We ran r²SCAN+rVV10 on Ag₅Hg₄P₈Cl₅ (C2/m) and found that its V/N is 21.8 Å3/atom.
When YNiRh₂Si₂ (Imma) is calculated with r²SCAN, the V/N is 15.0 Å3/atom.
In the lab, MnAlF5 (Cmcm) shows a volume of 12.03 Å³/atom (diffraction). We ran HSE06 on MnAlF5 (Cmcm) and found that its V/N is 12.2 Å3/atom.
When HfTi₂ (P6/mmm) is calculated with GGA-PBEsol, the V/N is 18.3 Å3/atom.
When Nb₃Mo₂Ru (P3̄m1) is calculated with r²SCAN, the V/N is 16.4 Å3/atom.
In experiments on SrCN2 (R-3m), the volume is 17.12 Å³/atom (293 K, diffraction). When beta-SrCN2 (R-3m) is calculated with r²SCAN, the V/N is 17.2 Å3/atom.
When Y₂RuGe₂ (C2/m) is calculated with LDA, the V/N is 19.6 Å3/atom.
Experiment gives Mg2Mn(PO4)2 (P21/c) a volume of 12.46 Å³/atom (diffraction). When Mg₂Mn(PO₄)₂ (P2₁/c) is calculated with r²SCAN+U, the V/N is 12.7 Å3/atom.